With SevenNet-l3i5+D3(BJ) (machine-learned potential), we obtain for As₂SSe₂ (No. 166) ((0001) plane strained biaxially by -1.5%) an atomic volume of 20.4 Å³ per atom.

With r2SCAN meta-GGA, we obtain for Al₂RhRu₂Ti (No. 10) an atomic volume of 13.6 Å³ per atom.

With PET-MAD-S 1.6 (machine-learned potential), we obtain for VWCSi (No. 25) an atomic volume of 12.5 Å³ per atom.

Calculations on KBaBi (F-43m) with DFT (PBEsol) yield an atomic volume of 47.1 Å³ per atom.

With r2SCAN meta-GGA, we obtain for TiMg₆O₈ (No. 225) (uniaxially strained by -0.75% along [001]) an atomic volume of 9.9 Å³ per atom.

Calculations on rock-salt LaO (No. 225) ((001) plane strained biaxially by +1.5%) with TM yield an atomic volume of 17.3 Å³ per atom.

Calculations on BiNa₂K (No. 225) with SCAN yield an atomic volume of 30.2 Å³ per atom.

With N12, we obtain for B₅N₄As (No. 44) (remark: doubtful: it relaxed to a cell whose proportions differ from the given one's by over 8%) an atomic volume of 6.9 Å³ per atom.

With HSEsol, we obtain for V₃Ti (No. 129) an atomic volume of 13.7 Å³ per atom.

Calculations on MgHgTe2 (P-4m2) (-0.5% biaxial strain in the (001) plane) with PET-OMat-S+D3(BJ) (machine-learned potential) yield an atomic volume of 33.9 Å³ per atom.

With r2SCAN+D4, we obtain for ordered AlAs₀.₄P₀.₆ (No. 160) an atomic volume of 21.3 Å³ per atom.

In experiments on unstrained NaH2N (Fddd), the volume is 11.79 Å³/atom (diffraction). Calculations on NaH₂N (No. 113) ((001) plane strained biaxially by -1%) with PET-OMat-S+D3(BJ) (machine-learned potential) yield an atomic volume of 9.4 Å³ per atom.